With PET-OMat-S+D3(BJ) (machine-learned potential), we obtain for A-La₂O₃ a volume of 16.2 Å^3/atom. Experimentally, La2O3 (Ia-3) has a volume of 18.62 Å³/atom (diffraction). With PBE+D3(BJ), we obtain for Ga₄TeSe₂S in P3m1 (+0.5% uniaxial strain along [11-20]) an electron band mass of 0.11 m_0. With PBEsol, we obtain for W₃MoO₁₂ (tungsten molybdenum oxide) in Amm2 (-3% uniaxial strain along [100]) (remark: doubtful) an electron band mass of 0.22 m_0. With PBEsol, we obtain for In₃GaN₄ (indium gallium nitride) in P-43m a density of 6.814 g cm⁻³, an avg. NN distance r_NN of 2.041 Å, a unit cell dimension a of 4.857 Å and an avg. NN distance at the N site (4 neighbors) of 2.106 Å. With MEAM (force field), we obtain for intermetallic NiCu₅ in P4/mmm (-0.5% uniaxial strain along [100]) an energy difference ΔE with respect to the unstrained lattice of 0.150 meV/atom and a uniaxial normal stress (compression negative) of -0.832 GPa. Calculations on InGa₄AlAs₆ (indium gallium aluminum arsenide) in P3m1 with MACE-MPA-0 (machine-learned potential) yield a volume of 24.6 Å^3/atom. Calculations on a 2D sheet of TaMoSe₄ (tantalum molybdenum selenide) (+2.4% biaxial strain in its plane) with SevenNet-l3i5 (machine-learned potential) yield an energy difference ΔE with respect to the unstrained lattice of 14.17 meV/atom and an avg. in-plane σ_2D (tension > 0) of 2.695 N/m. Calculations on Th₂BiN₂ (thorium bismuth nitride) in I4/mmm (at 2 GPa) with optB86b-vdW yield a volume of 22.4 Å^3/atom. When Th2BiN2 (I4/mmm) at ambient pressure is measured, the volume is 22.62 Å³/atom (diffraction). With r²SCAN+rVV10, we obtain for Ga₂BN₂Sb in P3m1 a heat of formation of -0.10 eV per atom. With PBEsol, we obtain for CdZn3S3Se in R3m (-1% uniaxial strain along [0001]) an average transverse strain of 0.267 %. With PBE, we obtain for Co₂NiSi₆ (cobalt nickel silicide) in P-3m1 a volume of 12.9 Å^3/atom. With LDA, we obtain for WO₂Br in P4/mmm a DOS within ~0.2 eV of E_F of 0.438 states/eV per atom and an average Fermi velocity of 5.963 10⁵ m/s. Calculations on Ru2RhNiAl4 in R-3m (-1% uniaxial strain along [0001]) with SCAN yield a DOS within ~0.2 eV of E_F of 0.176 states/eV per atom. With PBE0@PBE, we obtain for Al₃B₅N₈ in Pmm2 (at 3 GPa) a calculated minimum direct energy gap of 5.083 eV. Calculations on hcp La in P63/mmc (-0.8% biaxial strain in the (0001) plane) with PBEsol yield a DOS within ~0.2 eV of E_F of 1.836 states/eV per atom, an average Fermi velocity of 3.797 10⁵ m/s, an energy difference ΔE with respect to the unstrained lattice of 0.628 meV/atom and a mean biaxial stress (tension positive) of -0.370 GPa. With PBEsol, we obtain for TaNbN (tantalum niobium nitride) in P4/nmm (+0.8% uniaxial strain along [110]) a unit cell dimension a of 3.132 Å, a lattice parameter c of 7.890 Å, a density of 12.35 g cm⁻³, an avg. NN distance r_NN of 2.198 Å, a d_min(N–first shell) of 2.197 Å and a longest N bond length in the first coordination shell of 2.244 Å.